When MnCo [Pm-3m] (-1.5% biaxial strain in the (111) plane) is calculated with DFT (LDA), the DOS within ~0.2 eV of EF is 1.052 states/eV per atom, the average vF is 2.673 10⁵ m/s, the degree of spin polarisation around EF is 76.99 %, the max. atomic spin moment ms is 2.479 μB, the energy relative to the unstrained structure is 7.719 meV atom⁻¹ and the direction-averaged in-plane stress σip (positive for tension) is -7.781 GPa.
We ran DFT-PBEsol on InGaAl2O6 [#8] (under biaxial strain of -3% in the (010) plane) and found that its volume per atom is 10.5 Å3/atom.
We ran CHGNet 0.3.0 (machine-learned potential) on Cu2ZnSnS4 [I-42m] (+0.8% biaxial strain in the (001) plane) and found that its volume per atom is 20.4 Å3/atom. Experimentally, unstrained Cu2ZnSnS4 (I-4) has a volume of 20.02 Å³/atom (293 K, diffraction).
We ran GFN1-xTB (tight binding) on SnSi5C6 [#6] (under biaxial strain of -0.75% in the (001) plane) and found that its mh* (harmonic average over directions) is 0.905 m0, its energy relative to the unstrained structure is 1.902 meV atom⁻¹ and its direction-averaged in-plane stress σip (positive for tension) is -3.579 GPa.
We ran DFT-PBEsol on MgIn2Te4 [#82] (fixed CdIn2Te4 cell) and found that its mean nearest-neighbour distance is 2.805 angstrom and its mean bond length between the Mg site and its 4 nearest neighbours is 2.806 angstrom.
When LiPdAl2 [#225] (pressure: 5 GPa) is calculated with DFT-r2SCAN, the volume per atom is 13.4 Å3/atom. Experimentally, LiPdAl2 (Fm-3m) at ambient pressure has a volume of 13.81 Å³/atom (diffraction).
When La2MnVO6 [#123] is calculated with DFT-PBE (remark: doubtful), the total magnetic moment per atom is 0.49 μB per atom.
When PbZnTe2 [#156] is calculated with rev-vdW-DF2, the volume per atom is 36.3 Å3/atom.